Calculated properties

Within hybrid DFT (HSE06), triclinic AgAlSiTe₃Se in P1, triclinic is found to have a formation energy of -0.40 eV per atom.
Within PET-OMAD-S (machine-learned potential), a sheet of HfZrS2Se2 in Cm (1 layer) (remark: doubtful: it includes the strain energy of another functional's geometry) is found to have a formation energy of -1.45 eV per atom.
trigonal BaSrNiF₆ in P3m1, trigonal was studied in DFT (r2SCAN), where its formation energy equals -3.53 eV per atom.
tetragonal Mg₆IrZn in I4/mmm, tetragonal was studied in optB88-vdW (remark: doubtful: it includes the strain energy of another functional's geometry), where its formation energy equals -0.18 eV per atom.
alpha-HGaO2 in Pnma was studied in SevenNet-0 (machine-learned potential), where its formation energy equals -1.60 eV per atom. When HGaO2 (Pnma) is measured, the formation enthalpy is -705.1 kJ/mol (powder, from solubility measurements and heat-capacity entropy).
rhombohedral Zn₂SnGeO₆ in R3, rhombohedral was studied in DFT (LDA), where its formation energy equals -1.90 eV per atom.
Within hybrid DFT (HSE06), orthorhombic SrYAu₂Al₂ in Pmn2₁, orthorhombic (remark: doubtful: it includes the strain energy of another functional's geometry) is found to have a formation energy of -0.70 eV per atom.
cubic BaPdGe in P2₁3, cubic was studied in DFT (r2SCAN), where its formation energy equals -0.83 eV per atom.